cristobalite silicon dioxide (P41212, No. 92), +1% (110) biaxial strain; LDA; computed lowest direct band-gap energy E_dir: 5.542 eV; vs lab value: unstrained SiO2 (P42/mnm): optical gap 8.75 eV (single crystal, 290 K, optical absorption threshold)
SnHfO4 (P-3m1, No. 164), under 2 GPa; HSE06@PBE; computed lowest direct band-gap energy E_dir: 4.054 eV
LuYLa2O6 (P3m1, No. 156); B3LYP; computed lowest direct band-gap energy E_dir: 5.540 eV
CdS (F-43m), on the lattice of CdSe; GW (G0W0@PBE); computed lowest direct band-gap energy E_dir: 1.352 eV; vs lab value: unstrained CdS (wurtzite, P63mc): band gap 2.45 eV (direct)